- wurtzite-derived MoN4Zn3, (001)-plane biaxial strain: -1%: r2SCAN lattice constant a 6.434 Å, lattice constant b 5.566 Å, lattice constant c 5.337 Å, density 6.048 g/cm³, mean distance to the nearest neighbour 1.916 Å, shortest distance from Mo to its first shell of neighbours 1.852 Å; vs experiment: MoN4Zn3 (Pmn21): a = 6.549, b = 5.673, c = 5.311 Å (295 K, diffraction, on the paper's own axes)